First-principles data

Formula & Space group & Case & Functional & Calculated band gap E_g [eV] & expt. \\
\hline
Li₂GaAlO₄ (lithium gallium aluminum oxide) & R3m, rhombohedral & - & r²SCAN & 5.54 & - \\
ilmenite-type NbLiO₃ & R3̄, rhombohedral & - & HSE06 & 5.61 & NbLiO3 (phase not stated): band gap 4.19 eV (6 K, indirect, optical absorption) \\
NaNbS₂ (sodium niobium sulfide) & P6̄m2, hexagonal & - & HSEsol & 0.97 & - \\
CsZnP (cesium zinc phosphide) & P4/nmm, tetragonal & - & r2SCAN+rVV10 & 0.30 & - \\
Ta₂CCl₂ & P6₃/mmc, hexagonal & - & r2SCAN+rVV10 & 0.00 & - \\
BeMg₂TeO₆ & Pnma, orthorhombic & - & DD-r2SCANH with spin-orbit coupling & 6.44 & - \\
β-TeO₃ & - & - & r2SCANh & 2.91 & optical gap 3.1 eV (at an unstated temperature, by diffuse reflectance) \\
zircon-type ScAsO₄ & I4₁/amd, tetragonal & - & r2SCAN+D4 & 4.75 & - \\
Ba₃AlAs₃ (barium aluminum arsenide) & Cmce, orthorhombic & - & r²SCAN & 0.96 & - \\
Li₄IrO₅ (lithium iridium oxide) & I4/m, tetragonal & - & GGA-PBE & 0.12 & - \\
HB₃O₅ & P2₁, monoclinic & - & r²SCAN & 8.47 & - \\
K3P7 & R3m & start: HSE06 & GW (G0W0 from HSE06) & 3.74 & - \\